Calculated properties

| formula | space group | system | method | V/N [Å^3/atom] | measured |
|---|---|---|---|---|---|
| CdVBiO₆ | P1̄ | - | PBEsol | 13.3 | - |
| 2H-BaMnO3 | P63/mmc | spins alternating (0001) planes | PBEsol | 13.3 | BaMnO3 (P63/mmc): volume = 13.54 Å³/atom (diffraction) |
| InGaAlAs₃ | P1 | - | PBEsol | 24.5 | - |
| W₅Mo₃ | P2 | under an applied pressure of 4 GPa | PET-MAD-S 1.6 (machine-learned potential) | 15.6 | - |
| Fe₅Co₂Ni₃ | P2/m | -1% strain applied along the [010] axis | PBEsol | 10.7 | - |
| InAlPAs | R3m | - | PBE | 25.0 | - |
| AlBP₂ | R3m | - | SevenNet-l3i5 (machine-learned potential) | 15.6 | - |
| wurtzite cadmium selenide | - | - | LAK | 30.5 | volume = 28.05 Å³/atom (diffraction) |